Simulation summary

At the DFT-LDA level, Be5Co [F-43m] shows a Poisson's ratio (Hill) of 0.156, a polycrystalline longitudinal elastic wave velocity v_l of 9.797 km s⁻¹, a polycrystalline transverse sound velocity of 6.256 km s⁻¹ and a Debye temperature from elastic wave velocities of 1038 K.
According to WC, Sr2AsBr [R-3m] has a hole effective mass (harmonic mean over directions) of 0.531 m_e, a polycrystalline shear modulus in the Voigt-Reuss-Hill approximation of 19.38 GPa, an E_VRH of 48.52 GPa, an elastic tensor component C11 of 64.57 GPa and an elastic tensor component C12 of 19.60 GPa.
At the r2SCAN meta-GGA level, IrCuAl [P3m1] shows an elastic tensor component C13 of 115.3 GPa, an elastic tensor component C33 of 355.2 GPa, an elastic tensor component C44 of 60.34 GPa, a polarization-averaged intraband plasma energy of 5.701 eV, an in-plane Drude plasma frequency of 5.991 eV and an unscreened plasma frequency along c of 5.070 eV.
According to GW (G0W0@PBE), ordered AlP0.5As0.5 [P-4m2] has a calculated minimum direct band gap of 2.095 eV.
When unstrained SnS2 (2H (also labelled 1T), trigonal berndtite, P-3m1) is measured, the C33 is 39 GPa (single crystal, 295 K, rho*v_L^2 from time-domain Brillouin scattering velocity). At the PBE+D3(BJ) level, 2H-SnS2 (-1% (0001) biaxial strain) shows an elastic tensor component C13 of 13.94 GPa, an elastic tensor component C33 of 31.53 GPa, an elastic tensor component C44 of 10.42 GPa, a strain energy of 2.307 meV per atom, an average in-plane stress (tensile positive) of -1.475 GPa and a Poisson's ratio (Hill) of 0.243.
At the SCAN level, Heusler LuPd2In [Fm-3m] (remark: doubtful: it includes the strain energy of another functional's geometry) shows a ΔE_f of -0.92 eV per atom.
According to DFT (PBEsol), Ti2RuAl [P4/mmm] has an electron-phonon resistivity at 300 K of 63.0 micro-ohm cm.
According to DFT (PBEsol), α-Mg (remark: doubtful) has a Fermi-surface average of v_F of 9.210 10⁵ m/s.
According to r2SCAN meta-GGA, B2 RuAl [Pm-3m] has an average DOS within approximately ±0.2 eV of the Fermi level of 0.748 states/eV per atom, a polarization-averaged intraband plasma energy of 8.016 eV, an in-plane Drude plasma frequency of 8.020 eV, an unscreened plasma frequency along c of 8.008 eV, a ρ_0λ averaged over transport directions of 5.576 10⁻¹⁶ Ω m² and a bulk resistivity × MFP, basal plane of 5.552 10⁻¹⁶ Ω m².
According to HSE06 hybrid DFT, ScAuO2 [P6_3/mmc] has a calculated minimum direct band gap of 2.986 eV.
At the r2SCAN meta-GGA level, SrAlSi [P-6m2] shows an electron-phonon resistivity at 300 K of 54.9 micro-ohm cm.
At the DFT-LDA level, Cd2BeSe3 [I-4m2] shows an electron effective mass m* of 0.11 m_e.